Simulation summary

When GaAl₂P₃ (Cc) is calculated with HSE06 hybrid DFT, the calculated smallest direct gap is 2.651 eV and the hole mass (harmonic mean over directions) is 0.306 m_e.

When C₄H₈N₃O₄As (P1) (at p = 1 GPa) is calculated with DSH, the calculated smallest direct gap is 6.402 eV.

We ran DD-RSH-CAM on C6H11Cl3O2 (P21/c) and found that its calculated smallest direct gap is 10.04 eV.

When CuCd₂InS₄ (Cm) is calculated with N12, the calculated smallest direct gap is 0.279 eV.

We ran r²SCAN+D4 on CH3F2NOS (P-1) (+2% biaxial strain in the (100) plane, other dimensions held) and found that its calculated smallest direct gap is 5.706 eV.

We ran TPSSh on BaIn2O4 (P21/m) (+1.6% biaxial strain in the (100) plane, other dimensions held) and found that its calculated smallest direct gap is 3.149 eV. When unstrained BaIn2O4 (monoclinic, P21/c) is measured, the band gap is 2.8 eV (powder, diffuse reflectance).

When ZrSnS₂Se₂ (P3m1) ((0001) in-plane biaxial strain of -2.4%) is calculated with HSE06@PBE, the calculated smallest direct gap is 1.989 eV.

We ran DFT-LDA on NaAlSe2 (I-42d) (-0.8% uniaxial strain along [110]) and found that its calculated smallest direct gap is 2.430 eV.

When Pb₂STe (R3m) ((0001) plane strained biaxially by +1%, remaining dimensions unchanged) is calculated with vdW-DF, the calculated smallest direct gap is 0.800 eV.

We ran DFT-LDA on WZ indium phosphide ((10-10) in-plane biaxial strain of -0.8%) and found that its calculated smallest direct gap is 0.475 eV. Measurements on InP (P63mc) find a band gap of 1.42 eV (nanostructure, 300 K, photoluminescence).

When Mg₂NbN₃ (C2/c) (in the Mg₂SbN₃ lattice) is calculated with SOGGA, the calculated smallest direct gap is 1.962 eV.

We ran HSE06 hybrid DFT on IrSbSe (P2₁/c) (in the IrSbTe lattice) and found that its calculated smallest direct gap is 1.197 eV.